Calculated properties

| Crystal | Symmetry | Case | Method | Remark | Theoretical bandgap energy [eV] | experiment |
|---|---|---|---|---|---|---|
| monoclinic Ni$_3$Al$_4$ | C2/m | - | WC | - | 0.00 | - |
| trigonal AlYO$_3$ | P3m1 | - | HSE06 | - | 4.16 | - |
| trigonal In$_2$AlP$_3$ | P3m1 | +2% biaxial strain in the (11-20) plane, other dimensions held | GW (G₀W₀@PBE) | - | 1.31 | - |
| MgCdZn2O4 | Pm | +4.5% shear strain between [100] and [010] | PBE0@PBE | - | 3.04 | - |
| Rb2SnI6 | Fm-3m | - | PBE | doubtful: the gap is so narrow that the bands may be crossed or inverted | 0.14 | - |
| InGaAl4N6 | P3m1 | at 2.5 GPa | PBE0@PBE | - | 3.32 | - |
| MnNbAs2 | P-3m1 | -1% biaxial strain in the (0001) plane | PW91 | - | 0.00 | - |
| wurtzite cadmium(II) selenide | - | -1.5% uniaxial strain along [11-20] | HSE06@PBE | - | 1.48 | unstrained CdSe (hexagonal, P63mc): band gap 1.74 eV |
| CaZn2O3 | P3m1 | - | HSE06@PBE | - | 2.54 | - |
| orthorhombic NaLaZr$_2$O$_6$ | Pmm2 | at 9 GPa | HSE06@PBE | - | 5.37 | - |
| orthorhombic ordered Sn$_{0.5}$Ge$_{0.5}$ | Imm2 | +2.4% biaxial strain in the (100) plane | PBEsol | - | 0.00 | - |
| cubic antiperovskite Ca$_3$SnO | - | +1.2% shear strain between [001] and [110] | HSEsol | - | 0.34 | - |
| cubic Ti$_4$PdPt$_3$Si$_4$ | P$\bar{4}$3m | - | PBEsol | - | 0.88 | - |
| CdGeCO | R3m | - | PBEsol | - | 0.00 | - |
| tetragonal PbSn$_4$Te$_5$ | I4/mmm | - | r²SCAN+rVV10 | - | 0.28 | - |
| β-indium(II) selenide | - | at 2 GPa | LAK | - | 1.36 | InSe (P63/mmc) at ambient pressure: band gap 1.34 eV (single crystal, 17 K, optical absorption edge) |